crystal  symmetry  case  theory  remark  V/N [Å^3/atom]  experiment
VPdAl2  No. 123  -  r2SCAN+SOC  -  14.2  -
BaSbAsO6  P312  at 4 GPa  HSE06  -  14.1  -
Au2Cu2In  No. 12  -  r2SCAN+SOC  -  15.8  -
AgHg2GaS4  No. 121  (001)-plane biaxial strain: +2%  HISS+SOC  -  23.5  -
PtGaAl2  No. 63  -  r²SCAN  -  16.5  -
LuSc2AlN4  No. 160  -  PET-OMAD-S (machine-learned potential)  -  10.8  -
MnIrCoPb  F-43m  at 12 GPa  HSE06  -  14.8  -
MoPt  Pmma  -  GGA-PBEsol  -  14.9  -
Y2Ni2Te  No. 187  (0001)-plane biaxial strain: +1%  r²SCAN  -  22.5  -
D022 niobium trialuminide  -  -  HSE06  -  15.7  -
LiFeSeS  No. 24  -  AM05  not the ground state; doubtful  19.2  -
Zr3W  Pm-3n  -  PET-MAD-S 1.6 (machine-learned potential)  -  21.0  -
Ti2Sn  No. 194  -  MS2  -  17.9  volume = 17.81 Å³/atom (diffraction)
Mg2La2Pd  No. 139  -  PET-OMAD-S (machine-learned potential)  -  26.3  -
SnGeAs2Se2  Pnna  -  rVV10  -  28.6  -
Bi4Se2S  No. 166  -  LDA  -  28.3  -
fluorine  No. 166  under 1 GPa  r2SCAN+D3(BJ)  doubtful: two programs disagree under rVV10  13.0  -
MgSc2HfN4  No. 10  uniaxially strained by +2% along [100]  PET-OMAD-S (machine-learned potential)  -  11.2  -
ordered Zr0.5Ti0.5Si  No. 26  -  TM  -  16.1  -
AuSiAs  R3m  -  GGA-PBEsol  -  22.2  -
HgZn3STe3  No. 156  -  revPBE0  -  28.7  -
Ba2CN2Cl2  No. 12  -  r²SCAN  -  24.9  -
Si3Ge2Sn  No. 156  uniaxially strained by -0.8% along [0001]  r²SCAN  -  23.0  -
WMo2  No. 2  -  r2SCAN+SOC  -  15.7  -
lutetium oxybromide  No. 129  -  r²SCAN  -  20.2  volume = 19.73 Å³/atom (293 K, diffraction)
RbKAuAs  No. 38  -  r2SCAN+D3(BJ)  -  30.3  -
MoCu4Al3  No. 123  -  r²SCAN  -  13.1  -
AsSCl  No. 11  -  r2SCAN+D3(BJ)  -  23.4  -
Al3NP2  No. 21  -  r²SCAN  -  16.5  -
Zr3PtAl3Si2  P-62m  -  HSE06  -  16.9  -
Ca4Co  Pm-3m  -  LDA  -  30.4  -
tetragonal germanium phosphide  No. 107  -  GGA-PBEsol  -  17.4  GeP (C2/m): volume = 20.75 Å³/atom (90 K, diffraction)